Simulation summary

compound	space group	system	method	remark	result	measured
BiLuO4	C2/c	-	DFT (PBEsol)	-	cell volume per atom 13 Å3/atom	-
BaZnAl3	I4mm	neutral Al vacancy (4-fold site), 45-atom cell, from the pure elements	rev-vdW-DF2	doubtful: it includes the strain energy of another functional's geometry	formation enthalpy 1.4 eV	-
TaZrHfS6	-	arsenic atom occupying a sulfur lattice site (next to 1 Hf and 2 Zr) in a sheet, 1 in 18	DFT (PBEsol)	doubtful	E_vac − E_F 5.3 eV	-
RhTiAs	P31m	neutral rhodium vacancy, 27-atom cell	rev-vdW-DF2	-	average DOS within approximately ±0.4 eV of the Fermi level 0.788 states/eV per atom	-
PdCaO3	Cmcm	neutral palladium on the calcium site, 30-atom cell	revTPSS	-	net spin magnetization integrated over the cell 2 μ_B; largest local magnetic moment (spin contribution) 1.004 μ_B	-
ScRbS2	R-3m	-	WC	-	cell volume per atom 24 Å3/atom	volume 23.98 Å³/atom (293 K, diffraction)
Al7InP2As6	R3m	neutral aluminum vacancy (site 7 of 7), 48-atom cell, from the pure elements	r2SCAN+D3(BJ)	-	formation enthalpy 4.7 eV	-
SnRuLa	C2/m	-	PET-OMAD-S (machine-learned potential)	-	lowest optical-branch frequency at the BZ center (negative for an imaginary mode) 70.72 1/cm	-
Zn6Cu5Pd(0 1 0)	Cmmm	5.7 Å film	HISS	-	E_vac − E_F 4.4 eV	-
Zn5AuY2	P2_1/m	neutral zinc vacancy (5-fold site), 32-atom cell	HSE06 hybrid DFT	-	average DOS within approximately ±0.4 eV of the Fermi level 0.451 states/eV per atom	-
LaCu2BiO2Te2	P4mm	Sn substituting for Bi, 1 in 4	r2SCAN meta-GGA	-	lattice parameter a 4.108 angstrom; unit-cell parameter c 9.629 angstrom; mean dopant–neighbour distance over the 4 closest atoms 2.388 angstrom; volume change per atom 1.284 %	-
Al3La3Si(0 1 0)	Imm2	4.4 Å film	HSE12+SOC	doubtful: it includes the strain energy of another functional's geometry	surface energy σ 1.2 J m⁻²	-
Al3Pd5	P6_3/mcm	neutral palladium vacancy (15-fold site), 32-atom cell	r2SCAN meta-GGA	-	average DOS within approximately ±0.4 eV of the Fermi level 0.321 states/eV per atom	-
Sn4CaSe6(1 0 0)	Cmm2	8.7 Å film	PBEsol+D3	-	average DOS within approximately ±0.2 eV of the Fermi level 0.429 states/eV per atom	-
NiPdCo5Fe7	P4mm	-	BLYP	doubtful: it includes the strain energy of another functional's geometry	formation energy 0.0 eV/atom	-
Ni3Co3ZrGe6	P31m	neutral nickel vacancy, 39-atom cell	r2SCAN meta-GGA	-	average DOS within approximately ±0.4 eV of the Fermi level 0.570 states/eV per atom	-